DFT results

[PBE0@PBE] alpha-CaF2, +1% uniaxial strain along [001]: calculated band gap = 9.94 eV; vs experimental value: unstrained CaF2 (Fm-3m): band gap = 12.2 eV
[PBE] HfSrSb2Te2 in P4mm, #99, -2.25% biaxial strain in the (100) plane: calculated band gap = 0.00 eV
[PBEsol] Hg3CdMgS5 in Imm2, #44: calculated band gap = 0.34 eV
[rVV10] Mo3WTe8 in Pmm2, #25: calculated band gap = 0.72 eV
[r2SCAN] Al4Rh in I4/m, #87, on the lattice of CoAl4: calculated band gap = 0.00 eV
[HSEsol] layered CoLiO2 in R-3m, #166: calculated band gap = 4.06 eV
[HSE06] SiGe3 in Cmcm, #63: calculated band gap = 0.76 eV
[HSE06] PbO, 2D sheet: calculated band gap = 3.40 eV
[PBE] TiSiO4 in I41md, +1.5% biaxial strain in the (100) plane, other dimensions held: calculated band gap = 1.52 eV
[PBEsol] MoSiC2 in P6_3mc, #186: calculated band gap = 0.00 eV
[r2SCAN0] In6P3As2Sb in P-4m2, #115: calculated band gap = 1.58 eV
[PBEsol] ZrSiS in P4/nmm, #129, -0.8% uniaxial strain along [100]: calculated band gap = 0.00 eV; vs experimental value: unstrained ZrSiS (tetragonal layered, P4/nmm): band gap = 0 eV (metallic, no gap)